trigonal CoNiIn (No. 156) / DFT (LDA) / net magnetic moment μ: 0.32 μ_B/atom
Ir5CoAl6 (Cmmm) / DFT-r2SCAN / net magnetic moment μ: 0.06 μ_B/atom
rhombohedral KMn8O13 (No. 148) / PBE+U / net magnetic moment μ: 1.41 μ_B/atom
Bi2AlFeO6 (Cm), on the lattice of Bi2RuFeO6 / revTPSS / net magnetic moment μ: 0.50 μ_B/atom
orthorhombic MnPtPd2Co4 (No. 47) / LDA (VWN) / net magnetic moment μ: 1.40 μ_B/atom
RhCo (R-3m) / vdW-DF-cx / net magnetic moment μ: 1.11 μ_B/atom
VO2 (Pnma) / DFT-PBE / net magnetic moment μ: 0.33 μ_B/atom
hexagonal La2Co6Ge3 (No. 189) / DFT-PBE / net magnetic moment μ: 0.63 μ_B/atom
CaFeCoSb2 (I-4m2) / DFT-PBEsol (remark: not the ground state) / net magnetic moment μ: 0.40 μ_B/atom
tetragonal VNbO4 (No. 115) / DFT-PBE / net magnetic moment μ: 0.33 μ_B/atom
hexagonal Sc3Mn3Sn2 (No. 187) / AM05 / net magnetic moment μ: 1.00 μ_B/atom
Cs2Cu2Cl3Br3 (Cm) / DFT-PBEsol (remark: doubtful) / net magnetic moment μ: 0.19 μ_B/atom
orthorhombic FeCoPtNi (No. 47), under 6 GPa pressure / DFT-PBE / net magnetic moment μ: 1.37 μ_B/atom; vs expt.: Fe0.25Co0.25Ni0.25Pt0.25 (alloy, Fm-3m) at ambient pressure: saturation moment per atom = 1.464 μB (magnetization isotherm at 50 K)
CrI3 (chromium(III) iodide), nanosheet, ε_biax = +1.5% in plane / DFT-PBE / net magnetic moment μ: 0.75 μ_B/atom
trigonal CoZnO2 (No. 156), +2.4% (0001) biaxial strain, out-of-plane dimension fixed / DFT-PBEsol / net magnetic moment μ: 0.75 μ_B/atom
Mg2GeCoO4 (R3m) / DFT-PBE / net magnetic moment μ: 0.38 μ_B/atom